{"compound": "InAl2As3", "space_group": "P3m1", "method": "HSE06@PBE", "computed minimum direct energy gap [eV]": 1.577}
{"compound": "TaRuNiAl", "space_group": "No. 99", "method": "GGA-PBEsol", "Debye temperature from elastic constants [K]": 342.4}
{"compound": "SrGaSnH", "space_group": "P3m1", "system": "on the lattice of SrGaGeH", "method": "GGA-PBEsol", "remark": "doubtful: the gap is so narrow that the bands may be crossed or inverted", "computed minimum direct energy gap [eV]": 1.227}
{"compound": "B1 calcium monoselenide", "experiment": "smallest direct gap 4.9 eV (NaCl type, single crystal, 2 K, direct gap at X point)", "method": "GGA-PBE", "computed minimum direct energy gap [eV]": 2.925}
{"compound": "WMoN", "space_group": "R3m", "system": "on the lattice of TaMoN", "method": "r²SCAN", "remark": "without LO-TO splitting", "highest-frequency Γ mode without LO–TO splitting [1/cm]": 573}
{"compound": "SrBi2O6", "space_group": "No. 162", "system": "on the lattice of SrSb2O6", "method": "GGA-PBE", "remark": "without LO-TO splitting", "highest-frequency Γ mode without LO–TO splitting [1/cm]": 580}
{"compound": "MgZnSSe", "space_group": "No. 156", "system": "-1% biaxial strain in the (0001) plane", "method": "GGA-PBEsol", "B_0 [GPa]": 63}
{"compound": "W3Re2", "space_group": "R-3m", "method": "r²SCAN", "basal-plane ρλ [10⁻¹⁶ Ω m²]": 5.808, "ρ_0 × λ (∥ c) [10⁻¹⁶ Ω m²]": 7.668, "VRH Poisson's ratio": 0.286, "polycrystalline longitudinal elastic wave velocity v_l [km/s]": 5.371, "speed of sound (shear waves, polycrystal) [km/s]": 2.939, "Debye temperature from elastic constants [K]": 391.6}
{"compound": "GaAl3N4", "space_group": "No. 115", "experiment": "Al0.75Ga0.25N (alloy, wurtzite, P63mc): band gap 5.25 eV (film, 300 K, deep-UV photoluminescence)", "method": "PBE0@PBE", "computed minimum direct energy gap [eV]": 5.244}
{"compound": "AgCuSn2", "space_group": "P3m1", "method": "r²SCAN", "ρ_0 × λ (∥ c) [10⁻¹⁶ Ω m²]": 8.752}
{"compound": "Sr2Sn", "space_group": "No. 62", "method": "PBE0@PBE", "computed minimum direct energy gap [eV]": 0.902}
{"compound": "Hf2CN", "space_group": "R3m", "method": "r²SCAN", "average volume per atom [Å3/atom]": 15.2}
{"compound": "MoVC2", "space_group": "No. 164", "method": "LDA+SOC", "average volume per atom [Å3/atom]": 9.6}
{"compound": "KRh2P2", "space_group": "No. 139", "method": "GGA-PBEsol", "computed VBM–CBM gap [eV]": 0.00}
{"compound": "CuAu-ordered GaAlN2", "space_group": "No. 115", "system": "-0.5% biaxial strain in the (001) plane", "experiment": "Al0.5Ga0.5N (alloy, P63mc): electron mobility 33.6 cm²/(V s) (film, doped, 1.4e+18 carriers per cm³, 295 K, Hall mobility, van der Pauw Hall effect)", "method": "PBEsol on HSE06 bands + spin-orbit coupling", "remark": "doubtful", "isotropically averaged electron mobility μ_e at 300 K [cm²/(V s)]": 1029, "electron mobility (strain-plane average, 300 K) [cm²/(V s)]": 1090}
{"compound": "antifluorite dilithium telluride", "method": "GGA-PBEsol", "B_0 [GPa]": 27}